Q: What does DFT-PBE give for PtNiGeSi [Pmc21, no. 26]?
A: The mean density of states in a window of roughly ±0.2 eV centred on E_F is 0.265 states/eV per atom.

Q: What does DFT-r2SCAN give for a sheet of VSe2?
A: The spin polarization P close to the Fermi level is 81.89 % and the average in-plane Young's modulus of the sheet is 20.15 N/m.

Task: estimate the DFT-r2SCAN result for HfTaSiO6 [Imm2, no. 44] (in the HfTaTiO6 lattice).
Answer: mean nearest-neighbor separation 1.977 Å and mean Si-site bond distance (CN = 8) 2.144 Å

Q: What does rVV10 give for Sc2Ge2Te5 [P-3m1, no. 164] (-3% uniaxial deformation along [1-100])?
A: The calculated energy band gap is 0.4 eV.

Q: What does DFT-PBE give for GeSi2 [I-4m2, no. 119] (uniaxially strained by +2% along [001], zero transverse strain)?
A: The effective mass of electrons is 0.28 m₀.

Task: estimate the DFT-PBE result for MgZn5S6 [Cm, no. 8].
Answer: effective mass of electrons 0.19 m₀

Task: estimate the WC result for HfZrO4 [I41/a] (remark: doubtful: it includes the strain energy of another functional's geometry).
Answer: E_f -3.6 eV per atom

Task: estimate the DFT (LDA) result for Ba2ZrSnO6 [P4/mmm, no. 123].
Answer: calculated direct band gap 2.779 eV
As measured, BaZr0.5Sn0.5O3 (alloy, Pm-3m) has a band gap of 4.2 eV (UV-vis diffuse reflectance at room temperature).